Computed values

formula; symmetry; case; theory; remark; result; experiment
CdI2-type MgBr2; P-3m1; -0.5% biaxial strain in the (0001) plane; PBE+D3(BJ); -; calculated smallest direct gap 4.446 eV; unstrained MgBr2 (P-3m1): band gap = 8.2 eV
cubic barium stannate; Pm3̄m, cubic; -; PBE; -; "shear modulus (Hill average) 86.92 GPa; Young's modulus (Hill average) 209.5 GPa; elastic constant C11 226.2 GPa; elastic constant C12 64.66 GPa; elastic constant C44 91.26 GPa"; shear modulus = 99.9 GPa (cubic, ceramic), Young's modulus = 244 GPa (cubic, ceramic, 298 K, about 95% dense)
NbNO; C2/m, monoclinic; -; LDA; doubtful: it includes the strain energy of another functional's geometry; formation energy -2.1 eV/atom; -
hexagonal FeGe; P6/mmm; +2.4% shear strain between [0001] and [1-100]; WC; -; calculated band gap 0.0 eV; unstrained FeGe (hexagonal kagome (CoSn type), P6/mmm): band gap = 0 eV (metallic, no gap)
ZrSiO4; Cmmm; on the lattice of TiSiO4; GW (G0W0@PBE); -; calculated smallest direct gap 3.061 eV; -
Ba3SrTa2O9; P-3m1; -4.5% biaxial strain in the (0001) plane; MACE-MPA-0 (machine-learned potential); -; "energy relative to the unstrained cell 42.81 meV/atom; mean in-plane stress, positive in tension -10.27 GPa"; -
Ag₂MnSiO₅; P4/nmm, tetragonal; -; PBE+U; -; volume 13 Å³/atom; -
TaVW₂; Pmmm, orthorhombic; -; PBEsol; -; formation energy -0.1 eV/atom; -